{"compound": "cubic Laves phase Co2Zr", "system": "+0.8% uniaxial strain along [001]", "method": "r2SCAN meta-GGA", "phonon-limited basal-plane resistivity at 300 K [micro-ohm cm]": 46.44, "phonon-induced electrical resistivity in the c direction at 300 K [micro-ohm cm]": 45.76, "electron-phonon mass enhancement parameter λ": 0.569, "mean free path le of conduction electrons at 300 K [nm]": 2.030}
{"compound": "Ti8CO", "space_group": "Fm-3m", "method": "DFT (PBEsol)", "DOS within ~0.4 eV of EF [states/eV per atom]": 1.026, "VRH shear modulus G [GPa]": 85.12, "E_VRH [GPa]": 216.9, "highest phonon frequency at q = 0 for the cell used in the calculation [cm⁻¹]": 655.9, "formation energy referenced to the Pm-3m phases of Ti4O and Ti4C [meV per atom]": -24.72, "isotropic Poisson ratio (VRH)": 0.274}
{"compound": "Pd3FeAg2", "space_group": "P4/mmm", "method": "r2SCAN+rVV10", "magnetic moment per atom [Bohr magnetons per atom]": 0.66}
{"compound": "NiAs-type ScTe", "system": "+2% uniaxial strain along [1-100]", "method": "PET-MAD-S 1.6 (machine-learned potential)", "mean atomic volume [A^3/atom]": 26.0}
{"compound": "Zn2Pb2STe3", "space_group": "Pm", "method": "r2SCAN meta-GGA", "electron effective mass m* [mₑ]": 0.17}
{"compound": "open-framework Si (Si24)", "system": "+1% biaxial strain in the (010) plane, other dimensions held", "method": "DFT-LDA", "lowest optical phonon frequency at Γ (imaginary shown as negative) [cm⁻¹]": 57.79}
{"compound": "intermetallic AuMgBi", "space_group": "C2/m", "system": "on the lattice of AgMgBi", "method": "PET-OMat-S (machine-learned potential)", "lowest optical phonon frequency at Γ (imaginary shown as negative) [cm⁻¹]": 19.00}
{"compound": "TaIrRhAl", "space_group": "R3m", "method": "N12", "mean atomic volume [A^3/atom]": 14.8}
{"compound": "intermetallic Ti4Nb3", "space_group": "R-3m", "method": "SCAN", "DOS within ~0.2 eV of EF [states/eV per atom]": 1.482}
{"compound": "K", "space_group": "Im-3m", "system": "+2% biaxial strain in the (001) plane", "method": "DFT (PBEsol)", "mean atomic volume [A^3/atom]": 71.7, "expt.": "unstrained K (Im-3m): volume 75.62 Å³/atom (diffraction)"}
{"compound": "YPd2Al", "space_group": "P63/mmc", "method": "OFR2", "mean atomic volume [A^3/atom]": 18.3}
{"compound": "SnPb5Te6 (tin lead telluride)", "space_group": "P-31m", "method": "DFT (PBEsol)", "lowest optical phonon frequency at Γ (imaginary shown as negative) [cm⁻¹]": 26.33}
{"compound": "CaLaCdCu", "space_group": "F-43m", "method": "r2SCAN meta-GGA", "elastic tensor component C44 [GPa]": 22.63, "isotropic Poisson ratio (VRH)": 0.308, "longitudinal sound speed in the polycrystalline material [km/s]": 3.620, "polycrystalline transverse sound velocity [km/s]": 1.905, "Debye temperature derived from elastic moduli [K]": 213.3}
{"compound": "CdBr2", "space_group": "P3m1", "method": "r2SCAN+D3(BJ)", "remark": "without LO-TO splitting", "highest Γ-point phonon frequency [cm⁻¹]": 184}
{"compound": "Sn11C (tin carbide)", "space_group": "P3m1", "method": "r2SCAN meta-GGA", "remark": "without LO-TO splitting", "highest Γ-point phonon frequency [cm⁻¹]": 514}
{"compound": "Hg2Pb3S3Te2", "space_group": "R3m", "method": "MACE-MPA-0 (machine-learned potential)", "remark": "without LO-TO splitting", "highest Γ-point phonon frequency [cm⁻¹]": 216}
{"compound": "zinc-blende SnGe", "method": "PBEsol+SOC", "mean atomic volume [A^3/atom]": 28.8}
{"compound": "Sb4Se3", "space_group": "Pnma", "system": "at 2 GPa", "method": "r2SCAN+D3(BJ)", "largest Sb–ligand distance in the first coordination shell [Å]": 2.878, "volume change [%]": -11.43}
{"compound": "MgLi2Cl2Br2", "space_group": "Cmmm", "method": "r2SCAN+D4", "mean atomic volume [A^3/atom]": 21.1}
{"compound": "D022 Ni3W", "method": "HSE06 hybrid DFT", "lowest optical phonon frequency at Γ (imaginary shown as negative) [cm⁻¹]": 176.5}
{"compound": "ScC2", "space_group": "P6/mmm", "method": "GW (G0W0@PBE)", "DOS within ~0.2 eV of EF [states/eV per atom]": 0.295, "Fermi-surface average of vF [10⁵ m/s]": 7.293}
{"compound": "NaAgS (sodium silver sulfide)", "space_group": "Cmme", "method": "TM", "remark": "doubtful: it relaxed to a cell whose proportions differ from the given one's by over 8%", "calculated smallest direct gap [eV]": 2.299}
{"compound": "intermetallic CaAuBi", "space_group": "P6_3mc", "system": "on the lattice of CaAuSb", "method": "HSE06 hybrid DFT", "DOS within ~0.2 eV of EF [states/eV per atom]": 0.030}
{"compound": "Sn4SeS5", "space_group": "Pm", "method": "rVV10", "calculated density [g cm⁻³]": 4.827, "average nearest-neighbor distance [Å]": 2.708, "lattice parameter along the a axis [Å]": 6.874, "unit-cell edge length b [Å]": 3.972, "cell length c [Å]": 9.290, "∠(a, c) of the conventional cell [°]": 104.4}